First-principles data

When Mn<sub>2</sub>Co<sub>4</sub>AlSn [R-3m] is calculated with hybrid DFT (HSE06), the computed band gap is 0.00 eV.

We ran vdW-DF3-opt1 on N [Cmcm] (remark: doubtful) and found that its direction-averaged hole mass m<sub>h</sub> (harmonic mean) is 5.675 mₑ.

When MoCo<sub>4</sub>Al<sub>5</sub> [P4/mmm] (-2.4% (001) biaxial strain) is calculated with HSE03, the volume per atom is 11.8 A^3/atom.

When Rh2NiCu2Al5 [Cm] is calculated with SevenNet-l3i5 (machine-learned potential), the heat of formation is -0.62 eV/atom.

We ran HISS on BaCr<sub>2</sub>O<sub>5</sub> [Pmmn] (+4.5% [001] uniaxial strain) (remark: doubtful: the result may have an error that comes from the set-up or the analysis) and found that its largest single-site spin moment (m<sub>max</sub>) is 1.663 μB.

We ran DFT (r2SCAN) on CoWAs2 [P63/mmc] and found that its volume per atom is 14.8 A^3/atom.

We ran DFT-LDA on La<sub>2</sub>IrIn<sub>8</sub> [P4/mmm] and found that its N(E) within ~0.4 eV of E<sub>F</sub> is 0.428 states/eV per atom.

When Ru<sub>6</sub>Al<sub>5</sub>Ga<sub>3</sub> [Pm] is calculated with SevenNet-l3i5 (machine-learned potential), the volume per atom is 15.2 A^3/atom.

We ran PET-MAD-S 1.6 (machine-learned potential) on Zr<sub>2</sub>Si [P4/nmm] and found that its volume per atom is 19.8 A^3/atom. In the lab, Zr2Si (I4/mcm) shows a volume of 19.39 Å³/atom (diffraction).

When Li<sub>14</sub>P<sub>2</sub>N<sub>6</sub>O<sub>3</sub> [P-3] (-2.4% (0001) biaxial strain) is calculated with PET-OMat-S (machine-learned potential), the volume per atom is 8.7 A^3/atom.

When Ni<sub>7</sub>Cu<sub>3</sub> [C2/m] is calculated with DFT-LDA (remark: doubtful: it includes the strain energy of another functional's geometry), the heat of formation is 0.06 eV/atom.

We ran DFT (PBEsol) on Cd<sub>2</sub>SbCl [R3m] and found that its volume per atom is 32.3 A^3/atom.